Calculated properties

At the AM05 level, Zr2VC2N (P-3m1) shows a mean density of states in a window of roughly ±0.2 eV centred on E_F of 0.236 states/eV per atom.
According to HSE06 hybrid DFT, NbCo2Cu (Immm) has a mean density of states in a window of roughly ±0.4 eV centred on E_F of 0.232 states/eV per atom.
At the SevenNet-l3i5 (machine-learned potential) level, KTaF6 (R-3m) shows an E_form of -3.31 eV atom⁻¹.
At the HSE06 hybrid DFT level, Lu2O2Te (P-3m1) shows a volume per atom of 17.9 Å3/atom.
At the DFT (PBEsol) level, BeZn5S4Te2 (P3m1) shows a C13 of 38.26 GPa, a C33 of 132.4 GPa, a C44 of 28.04 GPa, a Hill-averaged Poisson ratio of 0.290, a polycrystalline P-wave velocity of 4.878 km s⁻¹ and a polycrystalline transverse sound velocity of 2.654 km s⁻¹.
According to r2SCANh, Sc2TeSe3 (P1) (biaxially strained by -4.5% in the (010) plane, cell otherwise fixed) has a theoretical VBM–CBM gap of 0.72 eV.
According to HSE06 hybrid DFT, ScZr2MgN (P4/mmm) ((001) biaxial strain, ε = +1.6%) (remark: without LO-TO splitting) has a highest optical phonon frequency at Γ of 535 cm⁻¹.
According to HISS+SOC, 2H-BaNiO3 (P63/mmc) (-3% strain applied along the [0001] axis) has a volume per atom of 12.7 Å3/atom. Experimentally, unstrained BaNiO3 (P63/mmc) has a volume of 13.20 Å³/atom (diffraction).
At the DFT-LDA level, Ag2Bi2SeSF4 (Amm2) (remark: doubtful: it relaxed to a cell whose proportions differ from the given one's by over 8%) shows a volume per atom of 19.5 Å3/atom.
According to rVV10, Sn3STe4Se (P1) has an E_form of -0.19 eV atom⁻¹.
According to PET-OMat-S (machine-learned potential), Ti6GaSi (P-6m2) has a lowest optical-branch frequency at the BZ center (negative for an imaginary mode) of 112.4 cm⁻¹.
At the DFT-LDA level, Hg2MgZn3S6 (Cm) shows an effective mass of electrons of 0.09 mₑ.
At the HSE03+SOC level, Ti4RhCu (Cmmm) shows a volume per atom of 15.2 Å3/atom.
According to DFT (PBEsol), CaSnO3 (Cmcm) (-1% strain applied along the [100] axis) has a total (electronic + ionic) dielectric constant of 13.5. When unstrained CaSnO3 (perovskite, Pnma) is measured, the static permittivity is 14 (ceramic, 293 K, at 1 MHz).
At the EAM (force field) level, ZrPd2Au (I4/mmm) (under 5 GPa) (remark: without LO-TO splitting) shows a highest optical phonon frequency at Γ of 210 cm⁻¹.
At the r2SCAN meta-GGA level, Pb3SnO6 (R-3) shows a lowest optical-branch frequency at the BZ center (negative for an imaginary mode) of 65.07 cm⁻¹, an average ε_∞ of 6.453 and a static refractive index n(0) averaged over directions of 2.540.
According to PET-OMAD-S (machine-learned potential), InGaAl3Sb5 (Imm2) has a Voigt–Reuss–Hill shear modulus of 26.18 GPa, a Hill Young's modulus E_H of 66.49 GPa, a Hill-averaged Poisson ratio of 0.270, a H_V (empirical estimate) of 3.953 GPa, a polycrystalline P-wave velocity of 4.146 km s⁻¹ and a polycrystalline transverse sound velocity of 2.327 km s⁻¹.
At the vdW-DF3-opt2 level, hexagonal WN (P-6m2) ((10-10) biaxial strain, ε = +2%) shows a mean density of states in a window of roughly ±0.2 eV centred on E_F of 0.545 states/eV per atom, an average Fermi velocity of 6.792 10⁵ m/s, an E_strained − E_unstrained of 18.67 meV per atom and a mean biaxial stress (tension positive) of 14.73 GPa.
According to GW (G₀W₀@r2SCAN), MgCd2Se3 (P3m1) has a theoretical direct band gap of 2.062 eV.
According to MACE-MPA-0 (machine-learned potential), Mg2PtPd (P4/mmm) (remark: doubtful: it relaxed to a cell whose proportions differ from the given one's by over 8%) has a C44 of 65.63 GPa, a Hill-averaged Poisson ratio of 0.380, a polycrystalline P-wave velocity of 3.845 km s⁻¹, a polycrystalline transverse sound velocity of 1.694 km s⁻¹ and a Debye characteristic temperature from elastic data of 226.3 K.
According to r2SCAN meta-GGA, CoNiGe4 (R-3m) has an E_form of -0.08 eV atom⁻¹.
At the WC level, fcc Au (+0.75% strain applied along the [111] axis) shows a mean density of states in a window of roughly ±0.2 eV centred on E_F of 0.279 states/eV per atom, an average Fermi velocity of 13.74 10⁵ m/s, an orientationally averaged unscreened plasma frequency of 9.010 eV, a free-carrier plasma energy in the ab plane of 9.030 eV, an ω_p ∥ c of 8.968 eV and an orientation-averaged ρλ product of 8.463 10⁻¹⁶ Ω m². When unstrained Au (Fm-3m) is measured, the plasma energy is 9 eV and the plasma energy is 9 eV (approximate, Drude plasma energy).
At the HSE03 level, V2MoTi (Immm) shows a mean density of states in a window of roughly ±0.4 eV centred on E_F of 1.391 states/eV per atom.
According to r2SCAN meta-GGA, HgZnTe2 (P-4m2) ((001) biaxial strain, ε = +1.5%) has a lattice strain Δd/d_0 of the (001) planes of -1.876 %.